Computed values

1. AmCl2 [P2_1/c, monoclinic]: r2SCAN V/N 28 Å³ per atom
2. RhSi [C2/m, monoclinic]: PBEsol V/N 13 Å³ per atom; vs measured: RhSi (P21/c): volume 13.04 Å³/atom (diffraction)
3. Pd4Ag5 [C2/m], +1.5% biaxial strain in the (001) plane: EAM (force field) V/N 16 Å³ per atom
4. monoclinic Cu2SiS3: r2SCAN0 V/N 18 Å³ per atom
5. ScCu3O6 [Cmmm, orthorhombic], uniaxial [010] strain of -1%: PBEsol V/N 10 Å³ per atom
6. FeCoPt5 [R3m, rhombohedral]: EAM (force field) V/N 14 Å³ per atom
7. Nb2RuIrO8 [Imm2, orthorhombic], ε_biax = +1.5% in the (001) plane: MACE-MPA-0 (machine-learned potential) V/N 12 Å³ per atom
8. MgZr2Mo [P4/mmm], +0.75% uniaxial strain along [001]: PBEsol V/N 20 Å³ per atom
9. NbGe2 [I4/mmm, tetragonal], ε_biax = -1.5% in the (001) plane: MACE-MPA-0 (machine-learned potential) V/N 16 Å³ per atom
10. C9H3Br2NO2S [C2/c, monoclinic]: r2SCAN+D3(BJ) V/N 14 Å³ per atom
11. Ti3Co2Cu2 [I4/mmm, tetragonal], P = 6 GPa: MACE-MPA-0 (machine-learned potential) V/N 13 Å³ per atom
12. La4Cd4SiGe3 [C2, monoclinic]: PBEsol V/N 25 Å³ per atom
13. Sr2Mo2CP2 [C2/m, monoclinic], ε_biax = -1% in the (100) plane: MACE-MPA-0 (machine-learned potential) V/N 20 Å³ per atom
14. BeZnSi2As4 [I-42m, tetragonal]: PBEsol+D3 V/N 20 Å³ per atom
15. stannite Cu2CdSnSe4 [I-42m], -3% uniaxial strain along [100]: SevenNet-l3i5 (machine-learned potential) V/N 25 Å³ per atom; vs measured: unstrained Cu2CdSnSe4 (I-42m): volume 24.26 Å³/atom (diffraction)
16. Ba2YAuO6 [P4/mmm, tetragonal], P4/mmm site ordering, fraction of unlike pairs = 67%: r2SCAN V/N 15 Å³ per atom
17. CeRh3B [Pm-3m, cubic]: PBEsol V/N 15 Å³ per atom; vs measured: volume 14.56 Å³/atom (diffraction)
18. Hf2WS2Se4 [P3m1, trigonal]: r2SCAN+rVV10 V/N 23 Å³ per atom
19. Yb2O2Se [P-3m1, trigonal], P = 3 GPa: HSE06 V/N 16 Å³ per atom; vs measured: Yb2O2Se (P-3m1) at ambient pressure: volume 16.41 Å³/atom (diffraction)
20. SrAg2S2 [C2/c, monoclinic]: PBEsol (remark: doubtful: it relaxed to a cell whose proportions differ from the given one's by over 8%) V/N 22 Å³ per atom
21. MgScBi [P4/nmm, tetragonal]: SG4 V/N 25 Å³ per atom
22. Ag3RhCo6 [P3m1, trigonal]: PBEsol V/N 13 Å³ per atom
23. CdBi2O6 [P-31m], at 7.5 GPa: MACE-MPA-0 (machine-learned potential) V/N 14 Å³ per atom; vs measured: CdBi2O6 (P321) at ambient pressure: volume 13.93 Å³/atom (diffraction)
24. CoPd2 [Immm], +0.75% biaxial strain in the (001) plane: PBEsol V/N 13 Å³ per atom
25. CrCo2Ni9 [P4/mmm, tetragonal]: MEAM (force field) V/N 11 Å³ per atom
26. MgTa2O6 [P4_2/mnm, tetragonal], ε_biax = -1.5% in the (001) plane: MACE-MPA-0 (machine-learned potential) V/N 12 Å³ per atom; vs measured: unstrained MgTa2O6 (P42/mnm): volume 11.38 Å³/atom (diffraction)
27. V7Ni [Im-3m, cubic]: r2SCAN V/N 13 Å³ per atom
28. Sc4GaC2Sb [P-6m2, hexagonal]: BEEF-vdW V/N 18 Å³ per atom
29. Pb2CdSnTe4 [R3m], at 0.5 GPa: MACE-MPA-0 (machine-learned potential) V/N 33 Å³ per atom
30. C16H8Br8GaS4Se8 [C2/c, monoclinic], uniaxial [001] strain of +0.5%: r2SCAN+D3(BJ) V/N 19 Å³ per atom; vs measured: unstrained C16H8Br8GaS4Se8 (C2/c): volume 19.03 Å³/atom (293 K, diffraction)
31. BeSc2SiN4 [I-42m, tetragonal]: r2SCAN V/N 11 Å³ per atom
32. Ta4Pd3Au [Pm, monoclinic]: r2SCAN V/N 17 Å³ per atom